Computed values

Experiment gives CrF2 (P21/c) a = 3.505 Å (diffraction cell quoted from ICSD 31827, on the paper's own axes). When CrF2 (P21/c) is calculated with OFR2, the a-axis lattice constant is 3.626 Å, the unit-cell parameter b is 4.565 Å, the c lattice constant is 5.444 Å and the beta is 120.55 deg.